{"compound": "LuAgO2", "space_group": "P63/mmc", "system": "+3.38% shear strain between [0001] and [1-100]", "method": "DD-RSH-CAM", "calculated band gap [eV]": 4.32}
{"compound": "PdIrNi₂Ge₂", "space_group": "P-6m2", "method": "HSE06 hybrid DFT", "average volume per atom [Å^3/atom]": 13.3}
{"compound": "MnCrB₄", "space_group": "P6/mmm", "method": "r2SCAN meta-GGA", "total magnetic moment per atom [Bohr magnetons per atom]": 0.79}
{"compound": "BiSb3As4S4", "space_group": "Cm", "method": "rev-vdW-DF2", "average volume per atom [Å^3/atom]": 25.1}
{"compound": "ordered Mg₀.₂₅Cd₀.₇₅S₀.₇₅Se₀.₂₅", "space_group": "Fmmm", "method": "MACE-MPA-0 (machine-learned potential)", "enthalpy of formation [eV/atom]": -0.70}
{"compound": "CrPt₅", "space_group": "Cmmm", "method": "DFT-LDA", "density of electronic states g(E) within roughly 0.2 eV on either side of the Fermi level [states/eV per atom]": 1.323, "spin polarization around the Fermi energy [%]": 38.61, "highest spin moment of any atom [Bohr magnetons]": 2.075}
{"compound": "Ca₄Ni₄Al", "space_group": "C2/m", "system": "+1.5% biaxial strain parallel to (010)", "method": "r²SCAN+rVV10", "average volume per atom [Å^3/atom]": 20.6}
{"compound": "Zr₂N₂O", "space_group": "C2/m", "system": "+3% biaxial strain parallel to (100)", "method": "GGA-PBEsol", "average volume per atom [Å^3/atom]": 12.2}
{"compound": "Ga₂AlP₃", "space_group": "Cm", "system": "+2% biaxial strain parallel to (010)", "method": "PBE0@PBE", "calculated E_g (direct) [eV]": 2.868}
{"compound": "chalcopyrite ZnSnAs₂", "space_group": "I-42d", "system": "+1.5% biaxial strain parallel to (001)", "method": "GGA-PBEsol", "average volume per atom [Å^3/atom]": 25.4, "expt.": "unstrained ZnSnAs2 (I-42d): volume = 25.04 Å³/atom (diffraction)"}
{"compound": "Pt₄Co₄Al", "space_group": "I4/mmm", "method": "SevenNet-0 (machine-learned potential)", "bulk elastic modulus [GPa]": 203}
{"compound": "GaAlS3", "space_group": "Cmc21", "system": "-1.5% biaxial strain in the (010) plane", "method": "optB88-vdW", "calculated band gap [eV]": 2.74}
{"compound": "C10H2Br2O2S2", "space_group": "C2/c", "method": "rVV10", "enthalpy of formation [eV/atom]": -0.14}
{"compound": "monoclinic CaGe₂O₅", "system": "+1.8% [100]/[010] shear strain", "method": "GGA-PBEsol", "calculated E_g (direct) [eV]": 2.696}
{"compound": "Fe₃Ir₅", "space_group": "P2/m", "method": "GGA-PBEsol", "average volume per atom [Å^3/atom]": 12.9}
{"compound": "ordered Cd₀.₅Hg₀.₅Se₀.₇₅Te₀.₂₅", "space_group": "P3m1", "method": "PET-MAD-S 1.6 (machine-learned potential)", "average volume per atom [Å^3/atom]": 30.8}